Calculated properties

rhombohedral Cd3Mg2S4Se (R3m) | SG4 | computed direct gap Eg,dir: 1.111 eV
monoclinic YInSc2Al2N6 (Cm), [001]–[010] shear strain: +3% | DD-RSH-CAM | computed direct gap Eg,dir: 2.905 eV
monoclinic BaSrBi2O2Se3 (Cm) | HSE12s | computed direct gap Eg,dir: 1.825 eV
γ-trigermanium tetranitride (Fd-3m), uniaxially strained by +3% along [111] | r2SCAN | computed direct gap Eg,dir: 2.231 eV
2H-SiC (P63mc), +2.25% shear strain between [11-20] and [1-100] | PBEsol+D3(BJ) | computed direct gap Eg,dir: 3.763 eV [measured: unstrained SiC (3C, F-43m): smallest direct gap = 5.8 eV (X5v-X1c critical point transition, assigned with band calculation, reflectivity)]
monoclinic Ba2YAg5S6 (C2/m), (010)-plane biaxial strain: +1% | r²SCAN0 | computed direct gap Eg,dir: 3.211 eV
tetragonal Sr3CaBr8 (I4/mmm), uniaxially strained by +3% along [001] | HSE06 | computed direct gap Eg,dir: 5.124 eV | E(ε) − E(0): 5.230 meV per atom | σ (uniaxial, tension positive): 1.661 GPa
tetragonal KNaMg2As2 (P4mm) | MN15 | computed direct gap Eg,dir: 2.931 eV
orthorhombic RbLiBr2 (Immm), uniaxially strained by +1.5% along [100] | HSE06 | computed direct gap Eg,dir: 5.400 eV
tetragonal CsNa2BN2 (I4/mmm) | HSE06 | computed direct gap Eg,dir: 3.793 eV
wurtzite BeS (P63mc), +2% biaxial strain in the (0001) plane | AM05 | computed direct gap Eg,dir: 4.763 eV
S (C2221), +0.75% biaxial strain in the (001) plane | LDA | computed direct gap Eg,dir: 1.916 eV
monoclinic Rb2Ag2ThS4 (C2/m) | PBEsol | computed direct gap Eg,dir: 1.462 eV
hexagonal NaZnAs (P63mc) | QSGW | computed direct gap Eg,dir: 1.324 eV
monoclinic HfZr2GeO8 (C2/m) | HSE06 | computed direct gap Eg,dir: 3.866 eV
rhombohedral MgZn4S3Se2 (R3m), uniaxially strained by +3.6% along [1-100] | optB88-vdW+U | computed direct gap Eg,dir: 1.522 eV
Cu2HgSiSeS2Te (Cm) | GLLB-SC | computed direct gap Eg,dir: 1.111 eV
K3YV2O8 (P-3m1), on the lattice of K3ScV2O8 | DSH | computed direct gap Eg,dir: 7.351 eV
HgZn4Se2Te3 (R3m) | HISS | computed direct gap Eg,dir: 0.969 eV
Al2O3 (C2/m), on the lattice of Ga2O3 | r²SCANh | computed direct gap Eg,dir: 5.629 eV [measured: unstrained Al2O3 (R-3c): band gap = 8.8 eV]
orthorhombic AgCu2PS4 (Pmn21), (001)-plane biaxial strain: +1.6% | B3PW91 | computed direct gap Eg,dir: 2.842 eV
monoclinic ScInW2N6 (Pm), (100)-plane biaxial strain: -3% | GLLB-SC | computed direct gap Eg,dir: 2.872 eV
trigonal GaAsSiSe (P3m1) | HSE06+D3(BJ) | computed direct gap Eg,dir: 1.726 eV | hole eff. mass (directional harmonic avg.): 0.249 m_e
monoclinic CaGeP2O8 (C2/m), using the SrGeP2O8 cell parameters | HSE06 | computed direct gap Eg,dir: 6.337 eV
orthorhombic ScAl3N4 (Amm2), (010)-plane biaxial strain: -1% | M06-HF | computed direct gap Eg,dir: 9.789 eV
monoclinic In4Al3P6Sb (Cm), [001]–[010] shear strain: +4.5% | GW (G0W0 from PBEsol) | computed direct gap Eg,dir: 1.611 eV
trigonal Sn2TiS3Se3 (P3m1), at 2 GPa | GLLB-SC | computed direct gap Eg,dir: 0.902 eV
SbNO (Cc) | DSH | computed direct gap Eg,dir: 4.464 eV
monoclinic TlSbF6 (thallium(I) hexafluoroantimonate) (C2/m), (001)-plane biaxial strain: -0.5% | PBEsol | computed direct gap Eg,dir: 4.384 eV
stannite Ag2CdSnSe4, under biaxial strain of +4.5% in the (110) plane, other dimensions fixed | HSE06 | computed direct gap Eg,dir: 0.642 eV | E(ε) − E(0): 33.77 meV per atom | mean in-plane stress σ∥ (positive = tensile): 3.863 GPa
Sr2CdI6 (C2/m) | HSE06 | computed direct gap Eg,dir: 3.302 eV | hole eff. mass (directional harmonic avg.): 0.742 m_e
Ca6GeO8 (Fm-3m), on the lattice of Sr6GeO8 | DD-r²SCANH | computed direct gap Eg,dir: 4.687 eV